First-principles data

formula, symmetry, case, theory, V/N [Å3/atom], expt.
Y3Ag2Ga intermetallic, #123, -, DFT (LDA), 21.9, -
In2AlNAs2, P3m1, -, DFT (LDA), 21.2, -
lanthanum tantalum silicide LaTaSi, #129, -, mBEEF, 22.5, -
Ruddlesden-Popper dibarium stannate, #139, -, DFT (LDA), 16.0, volume = 16.17 Å³/atom (diffraction)
cadmium indium antimonide Cd9InSb2, #164, -, hybrid DFT (HSE06), 24.2, -
sodium lithium strontium bromide NaLiSrBr4, #8, -, DFT (PBEsol), 30.6, -
ScGeSe3, #36, -, r²SCAN+rVV10, 23.9, -
scandium tungsten nitride ScWN3, #6, -, rev-vdW-DF2, 13.6, -
VSr3PO8, #160, at 2.5 GPa, DFT (r2SCAN), 13.1, -
barium cadmium tungsten oxide Ba2CdWO6, #87, at 4 GPa, N12-SX, 14.4, -
sodium rubidium rhodium chloride Na2RbRhCl6, #146, -, PET-OMat-S+D3(BJ) (machine-learned potential), 26.0, -
IrCu2Al, F-43m, -, r²SCAN+rVV10, 12.6, -
lithium thallium oxide LiTlO, #166, -, HSE06+D3, 15.1, -
cadmium zinc oxide CdZn4O5, #160, -, MACE-MPA-0 (machine-learned potential), 13.2, -
Mg2CdHgZnS5, Cm, -, DFT (LDA), 22.4, -
Hg4S2SeTe, #160, -, DFT (r2SCAN), 29.1, -
barium strontium oxide BaSr2O3, #71, -, hybrid DFT (HSE06), 19.4, -
copper chromium sulfide Cu2CrS4, #111, -, BEEF-vdW, 22.4, -
SrBaSTe, #160, -, optB88-vdW, 35.1, -
magnesium lead fluoride MgPbF6, #148, -, DFT (PBEsol), 11.6, -
TiOs2Sn intermetallic, #225, -, HISS, 15.2, -
beryllium lead sulfide BePbS2, #26, -, DFT (r2SCAN), 23.4, -
lithium rubidium telluride LiRbTe, #216, -, WC, 38.9, -
rubidium thallium tin chloride RbTlSn2Cl6, #146, -, PET-OMAD-S (machine-learned potential), 31.9, -
zirconium titanium bismuth phosphide Zr3TiBi2P2, #156, -, hybrid DFT (HSE06), 20.8, -
SrBiSbSnO6, #146, -, DFT (r2SCAN), 16.7, -
TiTaNbAl5 intermetallic, #123, -, DFT (r2SCAN), 16.1, -
Al5AsSb4, #160, at 0.5 GPa, DFT (r2SCAN), 27.9, -
Al2BAs3, #44, +0.5% biaxial strain in the (100) plane, HSE03, 19.7, -
Sr2Ca2Ru4SiGe3, I4mm, -, r²SCAN+SOC, 21.8, -
CaGaAlS4, Cmcm, -, r²SCAN+rVV10, 22.5, -
CdIn2SiO6, R3, -, DFT (PBEsol), 11.4, -